When ZnCuO$_{2}$ (space group P-4m2) is calculated with SevenNet-l3i5 (machine-learned potential) (remark: without LO-TO splitting), the highest zone-center phonon is 490 cm-1.
When α-MnS (space group Fm-3m) is calculated with DFT-PBEsol (remark: not the ground state), the magnetic moment is 2.05 μB/atom.
We ran DFT-PBE on a freestanding sheet of GaInTe$_{2}$ and found that its theoretical band gap is 1.25 eV.
When WSSe (space group R3m) is calculated with DFT (LDA), the theoretical smallest direct gap is 1.841 eV. Experimentally, WSSe (alloy, P63/mmc) has an optical gap of 1.77 eV (1 layer, micro-photoluminescence peak).
When tetragonal perovskite barium titanate is calculated with RPBE+U, the volume is 14.0 Å³/atom. In experiments on it, the volume is 12.86 Å³/atom (diffraction).
When Mo$_{3}$Sb$_{2}$ (space group R-3m) (external pressure of 3 GPa) is calculated with DFT-r2SCAN, the theoretical band gap is 0.00 eV.
When ZrSnBa$_{2}$O$_{6}$ (space group P4/mmm) is calculated with DFT-r2SCAN (remark: doubtful), the hole mass (harmonic mean over directions) is 1.408 m_e.
We ran PBE+D3(BJ) on Cu$_{5}$Na$_{3}$O$_{4}$ (space group Cm) and found that its theoretical band gap is 0.91 eV.
When rock-salt strontium oxide is calculated with PBE+D4, the volume is 17.6 Å³/atom. As measured, it has a volume of 17.19 Å³/atom (298 K, diffraction).
When Ag2Cu3 (space group R-3m) is calculated with EAM (force field), the bulk modulus is 113 GPa.
We ran DFT-PBEsol on Ge7S2Se5 (space group R-3m) and found that its volume is 21.6 Å³/atom.
We ran SevenNet-0 (machine-learned potential) on Ti$_{3}$Zr$_{2}$HfN$_{6}$ (space group P3m1) (-0.5% biaxial strain parallel to (11-20)) and found that its energy relative to the unstrained cell is 0.680 meV/atom and its mean in-plane stress, positive in tension is -2.020 GPa.
When Ni4Cd3Ge3 (space group P2/m) (at 5 GPa) is calculated with DFT-PBE, the theoretical band gap is 0.00 eV.
When CuLi$_{2}$Cl$_{3}$ (space group P-3m1) (external pressure of 9 GPa) is calculated with PBEsol0, the theoretical band gap is 5.89 eV.
When rock-salt ScN (space group Fm-3m) (+1% uniaxial strain along [001]) is calculated with DFT-PBEsol, the volume is 11.3 Å³/atom. As measured, unstrained ScN (Fm-3m) has a volume of 10.94 Å³/atom (diffraction).
We ran DFT-PBEsol on BaPbTi2O6 (space group I4mm) and found that its lattice constant a is 5.555 Å, its lattice constant c is 8.224 Å, its density is 7.017 g/cm³ and its mean distance to the nearest neighbour is 2.042 Å.
We ran revTPSS on NiPtFe$_{2}$ (space group Pmmm) and found that its theoretical band gap is 0.00 eV.
We ran WC on Al$_{2}$PAs (space group R3m) ((0001) plane strained biaxially by +3.6%, remaining dimensions unchanged) and found that its energy relative to the unstrained cell is 31.64 meV/atom and its mean in-plane stress, positive in tension is 6.019 GPa.
When MoNbN$_{2}$ (space group P-3m1) (uniaxial strain ∥ [0001]: -2%) is calculated with revTPSS, the density of states within about 0.2 eV of the Fermi level is 0.398 states/eV per atom.
We ran revPBE on SnNbTe$_{4}$ (space group P3m1) ((0001) plane strained biaxially by +1.5%, remaining dimensions unchanged) and found that its density of states within about 0.2 eV of the Fermi level is 0.805 states/eV per atom.
When ZnSn$_{2}$S$_{3}$ (space group P3m1) is calculated with DFT-HSE06, the theoretical band gap is 1.68 eV.
We ran DFT-r2SCAN on SnCuAg$_{2}$ (space group P3m1) (external pressure of 4 GPa) (remark: doubtful) and found that its density of states within about 0.4 eV of the Fermi level is 0.331 states/eV per atom.
We ran GW (G₀W₀@PBE) on KCsTe (space group F-43m) (with the lattice vectors of CsKSe) and found that its theoretical smallest direct gap is 4.215 eV.
When In$_{3}$La (space group Pm-3m) is calculated with CHGNet 0.3.0 (machine-learned potential), the volume is 27.5 Å³/atom.